Calculated properties

With PET-OMat-S (machine-learned potential), we obtain for cubic MgIr$_2$Ga (Fm$\bar{3}$m) a V/N of 14.5 Å³ per atom. Calculations on triclinic Zn$_6$S$_2$TeSe$_3$ (P1) ([001] axis strained uniaxially by +0.75%) with r²SCAN yield a V/N of 22.6 Å³ per atom. With r2SCAN+D3(BJ), we obtain for InAl3Se4 (P63mc) (at 3 GPa) a V/N of 24.0 Å³ per atom. Calculations on rhombohedral GaAlS$_3$ (R3c) with r²SCAN yield a V/N of 17.7 Å³ per atom. With r²SCAN, we obtain for MgZnCd5O7 (Cm) a V/N of 14.8 Å³ per atom. In experiments on unstrained BiFeO3 (R3c), the volume is 12.48 Å³/atom (diffraction). Calculations on rhombohedral BiFeO3 (R3c) (-1% biaxial strain in the (10-10) plane) with r²SCAN yield a V/N of 12.3 Å³ per atom. Calculations on trigonal Al$_2$NP (P3m1) (-0.5% equibiaxial strain in (0001)) with PBEsol yield a V/N of 14.9 Å³ per atom. With PBEsol, we obtain for orthorhombic SrCaMgPAs (Cmc2$_1$) (pressurized to 0.5 GPa) a V/N of 25.0 Å³ per atom. Calculations on trigonal Ta$_4$VCN$_4$ (P3m1) with r²SCAN yield a V/N of 10.5 Å³ per atom. Calculations on monoclinic In$_5$Sn (C2) with PBEsol yield a V/N of 25.8 Å³ per atom. Calculations on rhombohedral MgZrN$_2$ (R$\bar{3}$m) with HSE06 yield a V/N of 11.4 Å³ per atom. With GFN1-xTB (tight binding), we obtain for monoclinic B$_5$N$_2$P$_2$As (Cm) a V/N of 9.6 Å³ per atom. Calculations on tetragonal MgZrRuAg (P4mm) with r²SCAN yield a V/N of 18.0 Å³ per atom. Calculations on monoclinic Rb$_2$Cd$_2$SSe$_2$ (C2/m) with r²SCAN yield a V/N of 31.6 Å³ per atom. Measurements on unstrained Pt2Si (I4/mmm) find a volume of 15.49 Å³/atom (diffraction). Calculations on tetragonal diplatinum silicide (-2.4% equibiaxial strain in (100)) with HSE06 yield a V/N of 15.0 Å³ per atom. Calculations on monoclinic In$_3$GaAlP$_5$ (Cm) (pressurized to 2 GPa) with PET-OMat-S (machine-learned potential) yield a V/N of 23.3 Å³ per atom. With LDA, we obtain for monoclinic Al$_2$SSe$_2$ (Cc) (+2% equibiaxial strain in (010)) a V/N of 23.5 Å³ per atom. Calculations on tetragonal CoAuSn (I4/mmm) with HSE06 yield a V/N of 17.0 Å³ per atom. With r2SCAN+rVV10, we obtain for cubic PdCuZnAl (F$\bar{4}$3m) a V/N of 13.3 Å³ per atom. With r²SCAN, we obtain for rhombohedral LiCaRuGa$_3$ (R3m) a V/N of 17.5 Å³ per atom. In the lab, InAs (F-43m) shows a volume of 27.79 Å³/atom (diffraction). Calculations on rock-salt indium(III) arsenide (Fm$\bar{3}$m) with vdW-DF3-opt2 yield a V/N of 23.3 Å³ per atom. Calculations on monoclinic La$_3$Bi$_6$Sb$_2$As (C2/m) with SOGGA11 (remark: doubtful: the cell isn't fully relaxed) yield a V/N of 29.1 Å³ per atom. Calculations on orthorhombic Ti$_3$InN (Cmmm) with r2SCAN+D3(BJ) yield a V/N of 15.0 Å³ per atom. Calculations on cubic Y$_2$Ir$_6$B (Fm$\bar{3}$m) with r²SCAN yield a V/N of 15.3 Å³ per atom. With SevenNet-0 (machine-learned potential), we obtain for tetragonal Sr$_3$Ga$_2$O$_6$ (I4/mmm) a V/N of 14.1 Å³ per atom. Calculations on orthorhombic nickel trialuminide (Cmcm) with vdW-DF-cx yield a V/N of 14.7 Å³ per atom. Calculations on hexagonal WNi$_3$ (P6$_3$/mmc) with r²SCAN yield a V/N of 11.6 Å³ per atom. With LDA, we obtain for YZn3Al2 (P6/mmm) a V/N of 16.5 Å³ per atom. With MACE-MPA-0+D3(BJ) (machine-learned potential), we obtain for trigonal Na$_2$TeI$_6$ (P$\bar{3}$1m) a V/N of 39.9 Å³ per atom. With SCAN+rVV10, we obtain for tetragonal ZrNbCB (P4/mmm) a V/N of 12.5 Å³ per atom. Calculations on cubic IrRhZnSi (F$\bar{4}$3m) with PBEsol yield a V/N of 12.9 Å³ per atom. Experimentally, unstrained ZnSe (F-43m) has a volume of 22.76 Å³/atom (diffraction). With PBEsol, we obtain for cubic zinc(II) selenide (-1% equibiaxial strain in (110)) a V/N of 22.1 Å³ per atom.